{"formula": "8H-zinc(II) sulfide", "sg": "P63mc", "case": "under biaxial strain of +2.4% in the (11-20) plane, other dimensions fixed", "xc": "HSE", "calculated band gap [eV]": 3.0, "measured": "unstrained ZnS (8H, P63mc): band gap = 3.83 eV"}
{"formula": "Ti-Zn-In-Ga compound Ti10Zn8InGa", "sg": "I4/mmm", "xc": "GGA-PBEsol", "calculated band gap [eV]": 0.0}
{"formula": "copper niobium oxide CuNbO3", "sg": "P21/c", "case": "ε_biax = +1% in the (001) plane", "xc": "GW (G0W0@r2SCAN)", "calculated band gap [eV]": 1.3, "measured": "unstrained CuNbO3 (C2/m): band gap = 2.0 eV (approximate value)"}
{"formula": "Ge6Se5Te", "sg": "C2/m", "xc": "HSE", "calculated band gap [eV]": 0.3}
{"formula": "strontium iron oxide SrFe2O6", "sg": "P63/mcm", "xc": "HSE", "remark": "not the ground state", "calculated band gap [eV]": 2.3}
{"formula": "GdO4Sb", "sg": "I41/a", "xc": "HSE", "calculated band gap [eV]": 4.2}
{"formula": "post-aragonite calcium carbonate", "sg": "Pmmn", "xc": "mTASK", "calculated band gap [eV]": 6.5}
{"formula": "Mg-Lu compound Mg5Lu", "sg": "P4/mmm", "xc": "HSEsol", "calculated band gap [eV]": 0.0}
{"formula": "Fe-Al-Sn compound Fe14AlSn", "sg": "Cmmm", "xc": "HSE12", "calculated band gap [eV]": 0.0}
{"formula": "beryllium arsenide BeAs2", "sg": "P21/c", "case": "external pressure of 5 GPa", "xc": "GAM", "calculated band gap [eV]": 0.9}
{"formula": "neptunium(IV) fluoride (NpF4)", "sg": "I41/amd", "xc": "HSE", "remark": "doubtful", "calculated band gap [eV]": 3.0}
{"formula": "lanthanum stannate (La2Sn2O7)", "sg": "Fd-3m", "case": "+1.5% axial strain in the [110] direction", "xc": "GW (G0W0@r2SCAN)", "calculated band gap [eV]": 4.5, "measured": "unstrained La2Sn2O7 (cubic, Fd-3m): optical gap = 3.93 eV (hydrothermal powder, 13 nm crystallites, from absorption edge, UV-vis diffuse reflectance)"}
{"formula": "hafnium nickel silicide HfNiSi3", "sg": "P2/m", "case": "ε_biax = -1.6% in the (100) plane", "xc": "vdW-DF-cx", "calculated band gap [eV]": 0.0}
{"formula": "As4Ga3In4Sb3", "sg": "R3m", "case": "ε_biax = +2% in the (0001) plane", "xc": "HSE", "calculated band gap [eV]": 0.2}
{"formula": "PtSbSe", "sg": "P213", "xc": "HSE", "calculated band gap [eV]": 0.0}
{"formula": "cubic Ba2BiO6Ta", "case": "external pressure of 5 GPa", "xc": "HSE", "calculated band gap [eV]": 3.6, "measured": "Ba2BiO6Ta (R-3): band gap = 3.2 eV (film, 40 nm, optical absorption)"}
{"formula": "copper gold aluminum sulfide CuAuAl2S4", "sg": "I-4", "case": "external pressure of 2 GPa", "xc": "GW (G0W0@r2SCAN)", "calculated band gap [eV]": 2.3}
{"formula": "Ti-Mo compound Ti4Mo3", "sg": "Cm", "case": "ε_biax = -2% in the (010) plane", "xc": "r²SCAN", "calculated band gap [eV]": 0.0}
{"formula": "full-Heusler ZrCo2Ga", "sg": "Fm-3m", "xc": "PBEsol+DMFT", "calculated band gap [eV]": 0.0}
{"formula": "barium bismuth arsenide Ba3Bi2As4", "sg": "C2/c", "case": "keeping the Ba3Bi2P4 lattice", "xc": "GGA-PBEsol", "calculated band gap [eV]": 0.0}
{"formula": "V-Ag compound VAg8", "sg": "I4/mmm", "xc": "LDA", "calculated band gap [eV]": 0.0}
{"formula": "lead(II) oxalate (PbC2O4)", "sg": "C2/c", "case": "ε_biax = +0.8% in the (010) plane", "xc": "HSE", "calculated band gap [eV]": 4.3}
{"formula": "Hf2CN", "sg": "P4/mmm", "xc": "HSE", "calculated band gap [eV]": 0.0}
{"formula": "Fe-Cd compound Fe5Cd", "sg": "Cmmm", "case": "keeping the Fe5Zn lattice", "xc": "vdW-DF-cx", "calculated band gap [eV]": 0.0}
{"formula": "O4SiSn", "sg": "Cc", "case": "[001], [010] shear strain component = +4.5%", "xc": "HSE03", "calculated band gap [eV]": 4.6}
{"formula": "C8H18N2O4", "sg": "C2/m", "case": "external pressure of 4 GPa", "xc": "HSE06+D3(BJ)", "calculated band gap [eV]": 6.6}
{"formula": "Zn3SSe2", "sg": "P3m1", "xc": "HSE", "calculated band gap [eV]": 2.5}
{"formula": "STeTi6", "sg": "Amm2", "case": "ordered Amm2 structure with 67% unlike-atom pairs", "xc": "HISS+SOC", "calculated band gap [eV]": 0.0}
{"formula": "elemental fluorine (F)", "sg": "P21/c", "xc": "GW (G0W0@HSE06)", "calculated band gap [eV]": 11.2}
{"formula": "GeNi6Si", "sg": "P4/mmm", "case": "ordered P4/mmm structure with 33% unlike-atom pairs", "xc": "HSE", "calculated band gap [eV]": 0.0}
{"formula": "yttrium aluminum chloride YAlCl6", "sg": "C2", "case": "under biaxial strain of +2% in the (001) plane, other dimensions fixed", "xc": "B3LYP", "calculated band gap [eV]": 6.1}
{"formula": "Y-Fe-Mg compound Y3FeMg5", "sg": "P-62m", "xc": "SOGGA", "remark": "not the ground state", "calculated band gap [eV]": 0.0}